DFT-r2SCAN gives RbCa2TaO5 in Immm a lattice constant a of 3.985 Å, a b lattice parameter of 6.057 Å, a c-axis length of 10.90 Å, a density of 5.384 g/cc and an average nearest-neighbor distance ⟨d_NN⟩ of 2.169 Å.

PET-MAD-S 1.6 (machine-learned potential) predicts that HfNb2N in P4/nmm has a B_0 of 162 GPa.

DFT-r2SCAN gives Lu2CaS3 in P-3m1 a computed energy band gap of 0.0 eV.

DFT-PBEsol gives PdSrF6 in R-3m a formation energy of -2.3 eV/atom.

DFT-PBEsol gives Cd5MgS4Se2 in Cm a lowest zone-centre optic mode frequency (negative when imaginary) of 36.46 cm^-1.

LDA (VWN) gives PtPdCo2 in P4/mmm a magnetic moment per atom of 1.1 μB/atom.

DFT-r2SCAN predicts that Cu3Ru5 in P-6m2 (on the lattice of Ru5Pt3) has an average nearest-neighbor distance ⟨d_NN⟩ of 2.676 Å and an average nearest-neighbor distance at the 12-coordinate Cu site of 2.735 Å.

DFT-PBEsol predicts that Ag3Cu in P-6m2 has a single-crystal elastic constant C33 of 202.9 GPa, a single-crystal elastic constant C44 of 33.13 GPa, a Drude ħω_p (rms average over x, y and z) of 8.712 eV, an ab-plane unscreened plasma frequency of 8.735 eV, a Drude plasma energy ħω_p along the c axis of 8.665 eV and a direction-averaged ρλ of 8.111 10⁻¹⁶ Ω m².

PET-OMat-S (machine-learned potential) gives TaNbW6 in P4/mmm a volume per atom of 17 Å^3/atom.

rSCAN gives CuAu2Si in P4/mmm a computed energy band gap of 0.0 eV.

PET-OMat-S (machine-learned potential) gives Sc2SeS in P63/mmc a formation energy of -1.8 eV/atom.

rVV10 predicts that PtSn2S6 in C2/m (remark: without LO-TO splitting) has an ω_max(Γ) of 316 cm^-1.

DFT-r2SCAN gives Mg2Si in Fm-3m (-1% uniaxial strain along [111]) (remark: without LO-TO splitting) an ω_max(Γ) of 298 cm^-1. Experimentally, unstrained Mg2Si (Fm-3m) has a highest zone-centre phonon of 267 cm⁻¹ (at 300 K).

DFT-HSE06 predicts that GaAl2B2P5 in Cm (+4.5% uniaxial strain along [010]) (remark: without LO-TO splitting) has an ω_max(Γ) of 713 cm^-1.

mBEEF gives Hg2Ge2P3As in C2 a formation energy of 0.0 eV/atom.

DFT-r2SCAN gives La3P2Se in C2/m an electronic DOS in a window of about ±0.4 eV centered on the Fermi energy of 0.299 states/eV per atom and an ω_max(Γ) of the simulation cell of 273.3 cm^-1.